Calculations on the neutral V_Mo defect in A15 Mo3Ge (#223) (32-atom host supercell) with PBEsol yield an average DOS within approximately ±0.4 eV of the Fermi level of 0.535 states/eV per atom.
Calculations on F substituting for O (site 2 of 2) in Cs4O5At (I4) (1 in 15) with HSE06 (remark: doubtful: it includes the strain energy of another functional's geometry) yield an energy of substitution of -3.85 eV.
With HSE06+D3, we obtain for ordered Sn0.8Ge0.2SSe (#8) a calculated VBM–CBM gap of 1.45 eV.
With r²SCAN, we obtain for Li2O (Fm-3m) an atomic volume of 8.0 Å³ per atom. In experiments on it, the volume is 8.18 Å³/atom (diffraction).
With HSE12s, we obtain for the (100) surface of Hf5In2 (C2/m) (6.3 Å film) an average DOS within approximately ±0.2 eV of the Fermi level of 0.756 states/eV per atom.
Calculations on the (010) facet of TiNb2Mo3 (#35) (film 9.0 angstroms in thickness) with MS-B86bl (remark: doubtful: it includes the strain energy of another functional's geometry) yield an E_surf of 2.53 J m-2.
Calculations on the (10-10) facet of ordered Ta1.5Nb1.5Pt (#155) (film 10.5 angstroms in thickness) with r2SCAN+SOC (remark: doubtful: it includes the strain energy of another functional's geometry) yield an E_surf of 2.70 J m-2.
Calculations on Ca2Pd2Cu (Immm) with rev-vdW-DF2 yield an average DOS within approximately ±0.2 eV of the Fermi level of 0.338 states/eV per atom.